Simulation summary

HSE06 hybrid DFT run on rhombohedral Sc2SiI2 in R-3m finished: computed energy band gap = 0.34 eV
GGA-PBEsol run on Ti2Nb2C3 in R-3m finished: magnetic moment per atom = 0.00 Bohr magnetons per atom
r2SCAN+rVV10 run on orthorhombic CdAlSbTe in Pmn2_1 finished: shear modulus G = 21 GPa, modulus of elasticity in tension = 55 GPa
r2SCAN+U run on orthorhombic BaCuO2 in Cmcm finished: theoretical density = 5.86 g/cc, energy above the lowest-energy combination of other phases = -25 meV/atom
HSE06 with spin-orbit coupling where it matters, averaged at 300 K, over all directions run on monoclinic Zn2Si2AsP3 in C2 finished: average hole effective mass (HSE06) = 0.419 m₀
r2SCAN meta-GGA run on Ti2AlN in P63/mmc finished: width of the photon-energy interval showing hyperbolic behaviour = 0.00 eV, chroma C* = 6, CIE 1976 lightness (L*) = 74, CIELAB a* = -3, b* component in CIE L*a*b* color space = -5, smallest eigenvalue of the plasma frequency tensor = 3.42 eV
r2SCAN meta-GGA run on orthorhombic WMo2 in Fmmm finished: bulk modulus = 288 GPa
r2SCAN+rVV10 run on K5Te3 in I4/m finished: V/N = 37.0 Å³/atom; vs observed: volume = 38.71 Å³/atom (diffraction)
r2SCAN meta-GGA run on orthorhombic Ti2Nb3B6 in Cmmm finished: shear modulus G = 218 GPa, modulus of elasticity in tension = 511 GPa
r2SCAN meta-GGA run on monoclinic PbAu3O6 in C2/m finished: V/N = 14.7 Å³/atom
GGA-PBEsol run on cubic LiMgPtGe in F-43m finished: magnetic moment per atom = 0.00 Bohr magnetons per atom
r2SCAN meta-GGA run on trigonal Ti2Mn4Al3 in P-3m1, (02-23)-oriented surface finished: work function = 3.69 eV